Simulation summary

1. C6H16Br4Cu2N2 (P21/c): r2SCAN+rVV10 formation energy relative to the convex hull 77 meV per atom, cohesive energy of the solid 3.88 eV/atom, theoretical density 2.88 g/cm³
2. orthorhombic AcSr3Sb2N (Immm), Sb-121 Moessbauer spectrometry: r2SCAN+rVV10 Sb isomer shift relative to InSb 1.50 mm/s, Mössbauer quadrupole coupling of antimony 2.49 mm/s, electric field gradient V_zz at Sb -5.68 ×10²¹ V/m², η of the EFG at Sb 0.22
3. orthorhombic Rh5Fe3 (Cmmm): r2SCAN Fe 3d partial density of states at the Fermi level per eV per Fe atom 0.31, Rh 4d partial density of states at the Fermi level per eV per Rh atom 0.71
4. tetragonal PdFe2Zr3 (P4/mmm): r2SCAN ω_p 3.61 eV, root-mean-square Fermi velocity 3.84 ×10⁵ m/s, ρλ 16.4 ×10⁻¹⁶ Ω m², lowest plasma frequency ω_p 1.80 eV, ħω_p (max) 4.24 eV, product of bulk resistivity and mean free path (ρ_0λ) along the optimal axis 12.0 ×10⁻¹⁶ Ω m²
5. monoclinic AuRh2Y6Te3 (C2/m): r2SCAN+rVV10 density of states at the Fermi level 0.48 per eV per atom
6. TiTaNb2 (F-43m): r2SCAN formation enthalpy 0.05 eV/atom
7. GdPb3 (Pm-3m): r2SCAN formation enthalpy -0.38 eV/atom [measured: formation enthalpy -180 kJ/mol, or -0.466 eV per atom (give or take 0.021, a preliminary result, at room temperature, by direct calorimetry)]
8. Y5SbAs4 (I4/m): r2SCAN+rVV10 ω_p 1.96 eV, root-mean-square Fermi velocity 6.55 ×10⁵ m/s, ρλ 84.9 ×10⁻¹⁶ Ω m², lowest plasma frequency ω_p 1.95 eV, ħω_p (max) 1.97 eV, product of bulk resistivity and mean free path (ρ_0λ) along the optimal axis 84.1 ×10⁻¹⁶ Ω m²